DFT results

| crystal | space group | system | functional | remark | result | experiment |
|---|---|---|---|---|---|---|
| Ge: germanium with 1 B and 1 N added, and 3 Ge removed, in charge state −1, structure 3ca56a | - | - | Our DFT code (PBEsol) | - | ΔE vs. initial structure -0.17 eV | - |
| ferruccite (NaBF4) | - | - | r2SCAN | - | EST (hole) 2.21 eV; ε_STH − ε_VBM 6.72 eV | - |
| orthorhombic BaAuSn | No. 44 | - | r2SCAN | - | ΔEf -0.8 eV/atom | - |
| Si: the Si(001) surface with 1 Al and 3 H added, structure dc3948 | - | - | Our DFT code (PBEsol) | - | ΔE vs. initial structure 0.05 eV | - |
| 20 um, 2.8E16/cm3 doped 3C-C drift region | - | - | PBEsol | - | energy relative to the constituent binaries 0.0 meV/atom | - |
| cubic Sr3Y5Pt8 | No. 221 | - | r2SCAN | - | net spin moment 0.0 μ_B/atom | - |
| hexagonal TbTh2Al6 | No. 191 | - | r2SCAN | - | ΔEf -0.5 eV/atom | - |
| DyAl2Si2 | P-3m1 | - | r2SCAN | - | ΔEf -0.4 eV/atom | - |
| tetragonal RbTaO3 | No. 99 | - | r2SCAN | - | net spin moment 0.0 μ_B/atom | - |
| tetragonal LaIrZnSnSi | No. 129 | - | r2SCAN | - | mean atomic volume 21 Å3/atom | - |
| La2AlGe | Pmmn | (001) surface | PBE | - | specific surface energy 0.6 J/m2 | - |
| cubic TlInCl2 | No. 225 | - | HSE06 | - | computed Eg^dir 2.12 eV | - |
| threefold vacancy beside Y in HfO2 at Δμ(O) = −3.9 eV | - | - | VASP (PBEsol, Makov-Payne) | Fermi level 2 eV below the conduction edge | E_form 1.38 eV | - |
| BiCl3 | Cmcm | - | r2SCAN | - | net spin moment 0.0 μ_B/atom | - |
| orthorhombic YbAuZn | No. 62 | (210) facet | RPBE | - | activation barrier Ea for dissociating gaseous H2 on the surface, calculated with the RPBE functional 0.65 eV; final-state energy EFS for H2 dissociation (adjacent fragments, RPBE) 0.39 eV; transition-state energy ETS for dissociative adsorption of H2 with the RPBE functional 0.65 eV | - |
| trigonal ZnTaAsO6 | No. 149 | - | r2SCAN | - | ΔEf -2.0 eV/atom | - |
| CaMg2N2 | P-3m1 | - | r2SCAN | - | theoretical density 2.97 g/cc; energy above the lowest-energy combination of other phases -48 meV/atom; cohesive energy per atom 4.00 eV/atom | - |
| Ta3Nb2Sb4 | Cm | - | PBE | - | theoretical density 10.48 g/cc; energy above the lowest-energy combination of other phases 13 meV/atom; cohesive energy per atom 5.67 eV/atom; total DOS at the Fermi energy 0.45 per eV per atom | - |
| orthorhombic Cs2B9C2N7 | No. 38 | - | r2SCAN | - | ΔEf -1.1 eV/atom | - |
| melilite-type La2Be2GeO7 | - | - | r2SCAN | - | net spin moment 0.0 μ_B/atom | - |
| β-Cd(OH)2 | - | - | HSE06 | - | computed band gap 3.4 eV | Cd(OH)2 (P-3m1): band gap 4.45 eV (nanostructure, 40 nm, optical absorption) |
| hexagonal NaReN2 | No. 194 | - | HSE06 | - | computed band gap 0.9 eV | - |
| tetragonal CaZnN | No. 129 | - | r2SCAN+rVV10 | - | mean atomic volume 15 Å3/atom | - |
| hexagonal PrNiSb | No. 194 | (20-23) facet, no spin | r2SCAN | - | specific surface energy 1.1 J/m2 | - |